Computed values

With vdW-DF-cx, we obtain for tetragonal tin dioxide (SnO2) (I4/m, No. 87) (under uniaxial strain of +1.6% in the [001] direction) a V/N of 15.8 A^3/atom. Measurements on unstrained SnO2 (P42/mnm) find a volume of 11.97 Å³/atom (diffraction).
With GGA-PBE, we obtain for rhombohedral NiCuAl2 (R3m, No. 160) (lattice fixed to that of AgCuAl2) (remark: doubtful) a ⟨vF⟩ of 4.806 10⁵ m/s.
Calculations on tetragonal TiIrCo2 (P4/mmm, No. 123) (biaxial ε∥ = -1%, (110) plane) with rSCAN yield a DOS near EF (about ±0.2 eV) of 0.940 states/eV per atom and a ⟨vF⟩ of 3.299 10⁵ m/s.
Calculations on Ti4PtSi3 (Pm) (-3% uniaxial strain along [001]) with GGA-PBE yield a longest center-to-vertex distance in the Pt coordination polyhedron of 2.792 angstrom and a mean transverse normal strain of 1.042 %.
With DFT-LDA, we obtain for orthorhombic LaSbAs2I2 (Pmm2, No. 25) (at 4 gigapascals) a V/N of 28.5 A^3/atom.
Calculations on S (P3121) with SCAN yield a harmonic mean of the directional hole effective masses of 1.059 m_0.
Calculations on NbMoCo4 (F-43m) (+2% uniaxial strain along [111]) with GGA-PBEsol yield a DOS near EF (about ±0.2 eV) of 1.779 states/eV per atom, a strain energy per atom of 4.661 meV/atom and a uniaxial stress (+ tensile, − compressive) of 6.643 GPa.
Calculations on MnFe2Pt (P-6m2) with WC (remark: doubtful) yield a ΔEf of 0.04 eV per atom.
With r2SCAN meta-GGA, we obtain for orthorhombic LaAs3O9 (C222_1, No. 20) (lattice fixed to that of LaP3O9) a calculated smallest direct gap of 3.726 eV.
Calculations on cubic aluminum arsenide (biaxial ε∥ = +0.75%, (001) plane) with HSE06@PBE yield a calculated smallest direct gap of 2.657 eV. Experimentally, unstrained AlAs (F-43m) has a smallest direct gap of 3.13 eV (Γ point).
With GGA-PBEsol, we obtain for cubic CuRh2O4 (Fd-3m, No. 227) (under uniaxial strain of +1.5% in the [110] direction) (remark: doubtful) a mean transverse normal strain of -0.695 %.
Calculations on pyrochlore cadmium pyrotantalate (under uniaxial strain of +2% in the [110] direction) with WC yield a calculated smallest direct gap of 2.289 eV.
With LAK, we obtain for trigonal Ti8Al4CN3 (P-3m1, No. 164) (biaxial ε∥ = -2%, (0001) plane) a DOS near EF (about ±0.4 eV) of 0.405 states/eV per atom.
Calculations on rhombohedral YInAl2O6 (R32, No. 155) (lattice fixed to that of LaYAl2O6) with GGA-PBEsol (remark: without LO-TO splitting) yield a highest phonon wavenumber at q = 0 (without LO–TO splitting) of 691 cm⁻¹.
Calculations on NaLiTaNbO6 (R3) (+0.75% biaxial strain in the (0001) plane) with PET-OMat-S (machine-learned potential) yield a V/N of 12.0 A^3/atom.
With GGA-PBEsol, we obtain for Ga2AlBi3 (P-3m1) (remark: doubtful: the k-mesh, or the interpolation on it, may be too coarse) a DOS near EF (about ±0.2 eV) of 0.525 states/eV per atom.
Calculations on rock-salt germanium carbide (biaxial ε∥ = +1.5%, (001) plane) with DFT-LDA yield a lowest Γ-point phonon frequency excluding acoustic modes (imaginary reported as negative) of -63.12 cm⁻¹.
Calculations on orthorhombic TiTa3Ru4 (Cmmm, No. 65) with PET-OMat-S (machine-learned potential) yield a lowest Γ-point phonon frequency excluding acoustic modes (imaginary reported as negative) of 78.88 cm⁻¹.
Calculations on monoclinic La4Y2O9 (C2/m, No. 12) (biaxial ε∥ = +0.8%, (001) plane) with GGA-PBE yield a V/N of 15.8 A^3/atom.
Calculations on orthorhombic Fe2CoPdB2 (Pma2, No. 28) (lattice fixed to that of Fe2CoNiB2) with GGA-PBEsol yield a DOS near EF (about ±0.4 eV) of 0.845 states/eV per atom, a near-EF spin polarization of -20.11 % and a highest spin magnetic moment among all atomic sites of 1.810 μB.
Calculations on a 2D sheet of HfPtS2Te2 with GGA-PBE (remark: doubtful) yield an ionisation energy of 4.52 eV.
With GGA-PBEsol, we obtain for trigonal ordered Ga0.75Al0.25N (P3m1, No. 156) a lattice constant a of 3.164 angstrom, a unit-cell parameter c of 10.28 angstrom, a mass per unit volume of 5.445 g/cc, an average nearest-neighbour interatomic distance of 1.924 angstrom, a minimum first-shell distance around N of 1.896 angstrom and a longest center-to-vertex distance in the N coordination polyhedron of 1.959 angstrom.
With SevenNet-l3i5 (machine-learned potential), we obtain for trigonal Cs4IrPtF12 (P-3m1, No. 164) a lowest Γ-point phonon frequency excluding acoustic modes (imaginary reported as negative) of 25.30 cm⁻¹.
Calculations on trigonal lanthanum scandate (LaScO3) (P3m1, No. 156) with GGA-PBE (remark: doubtful: the cell is unstable against strain in DFT) yield an elastic tensor component C11 of 181.7 GPa, an elastic tensor component C12 of 135.0 GPa, an elastic tensor component C13 of 63.51 GPa, an elastic tensor component C33 of 110.1 GPa and an elastic tensor component C44 of 54.12 GPa.
With r2SCAN meta-GGA, we obtain for BaCaTi2O6 (R3m) (remark: without LO-TO splitting) a highest phonon wavenumber at q = 0 (without LO–TO splitting) of 822 cm⁻¹.
With GGA-PBEsol, we obtain for rhombohedral ordered AlP0.4As0.6 (R3m, No. 160) a V/N of 21.9 A^3/atom.
Calculations on a sheet of AgBiPCl (-1% biaxial strain in its plane) with r2SCAN meta-GGA yield a strain energy per atom of 1.425 meV/atom and a mean in-plane 2D stress (positive = tensile) of -0.583 N/m.
Calculations on tetragonal Nd2ZnTiO6 (P4/mmm, No. 123) with GGA-PBEsol yield a V/N of 11.6 A^3/atom.
Calculations on a 2D sheet of tungsten disulfide (WS2) (isotropic in-plane strain of +4%) with GFN1-xTB (tight binding) yield a calculated band-gap energy of 1.22 eV.
Calculations on orthorhombic CsInSeTe (Fmmm, No. 69) with mBJ yield a harmonic mean of the directional hole effective masses of 0.794 m_0.
With GGA-PBEsol, we obtain for hexagonal Ti2TaAlC2 (P6_3/mmc, No. 194) (biaxial ε∥ = -1.2%, (0001) plane) a DOS near EF (about ±0.4 eV) of 0.350 states/eV per atom, a strain energy per atom of 4.486 meV/atom and an average in-plane stress (tensile positive) of -4.777 GPa.
Calculations on rock-salt scandium nitride (Fm-3m, No. 225) with MACE-MPA-0 (machine-learned potential) yield a VRH shear modulus G of 163.6 GPa, a Hill Young's modulus EH of 381.8 GPa, an elastic tensor component C11 of 384.1 GPa, an elastic tensor component C12 of 94.13 GPa, an elastic tensor component C44 of 177.4 GPa and a Poisson's ratio (Hill) of 0.167.